| formula | symmetry | system | theory | V/N [Å^3/atom] | measured |
|---|---|---|---|---|---|
| Ca2GeI6 | R-3m, No. 166 | - | rVV10 | 38.9 | - |
| silver aluminium diselenide (AgAlSe2) | P3m1, No. 156 | -1.5% uniaxial strain along [1-100] | PBEsol | 20.7 | unstrained AgAlSe2 (I-42d): volume 23.83 Å³/atom (diffraction) |
| ordered Ge0.75Si0.25 | P-3m1, No. 164 | - | PBEsol | 22.0 | - |
| ZrSc7Sn4 | I-42m, No. 121 | - | PBEsol | 23.0 | - |
| potassium acid fluoride (KHF2) | R-3m, No. 166 | - | r2SCAN | 17.0 | KHF2 (I4/mcm): volume 13.68 Å³/atom (diffraction) |
| ordered Cd0.4Zn0.6S0.6Te0.4 | R3m, No. 160 | - | PET-OMAD-S (machine-learned potential) | 24.7 | - |
| Sn4PbGeSi2 | Cm, No. 8 | - | r2SCAN | 29.9 | - |
| BaPdGe3 | I4mm, No. 107 | -2% uniaxial strain along [110] | optB88-vdW | 22.5 | - |
| NaLi2N9 | C2/m, No. 12 | - | vdW-DF2 | 12.3 | - |
| TaIrAl | Imma, No. 74 | - | HSEsol | 14.9 | - |
| Zr2TiAg3Zn3In3 | Cmm2 | - | r2SCAN | 18.3 | - |
| L12 TaRh3 | Pm-3m | -3.6% uniaxial strain along [110] | PET-OMAD-S (machine-learned potential) | 13.9 | unstrained TaRh3 (Pm-3m): volume 14.38 Å³/atom (diffraction) |